PBE+D3(BJ) run on cubic boron nitride, (001)-plane biaxial strain: -3% (remark: without LO-TO splitting) finished: highest Γ-point phonon frequency = 1113 cm⁻¹; vs observed: unstrained BN (zinc blende (cubic), F-43m): highest zone-centre phonon 1056 cm⁻¹ (Raman scattering)
PBE run on α-alane (aluminium hydride), 3 GPa finished: mean atomic volume = 8.0 Å³/atom; vs observed: AlH3 (Pnnm) at ambient pressure: volume 9.52 Å³/atom (293 K, diffraction)
PBE run on Ca3NSb [Pm-3m] finished: mean atomic volume = 23.2 Å³/atom; vs observed: volume 22.87 Å³/atom (diffraction)
GFN1-xTB (tight binding) run on germanium carbide [R-3m], +3% axial strain in the [1-100] direction finished: conduction-band effective mass = 0.13 mₑ
vdW-DF2 run on tetragonal barium dioxide finished: computed direct gap Eg,dir = 2.809 eV
PBE run on Zn2STe [P3m1], +2% biaxial strain in the (0001) plane finished: mean atomic volume = 25.3 Å³/atom
r2SCAN run on CuRh [P-3m1], with the lattice vectors of RuRh finished: minimum optical phonon frequency ω_min at the Γ point (imaginary modes negative) = 72.70 cm⁻¹
PET-OMAD-S (machine-learned potential) run on AuCu3 [Fm-3m] (remark: doubtful: the cell is unstable against strain in DFT) finished: stiffness matrix element C11 = 143.0 GPa, stiffness matrix element C12 = 166.4 GPa, stiffness matrix element C44 = 77.05 GPa